- scandium phosphide (P63/mmc): GGA-PBEsol heat of formation -1.50 eV per atom; vs measured: ScP (Fm-3m): formation enthalpy = -343 kJ/mol (298 K, Knudsen effusion at 1767-2209 K)
- Ni2YBaSi2 (P4mm): rev-vdW-DF2 heat of formation -0.58 eV per atom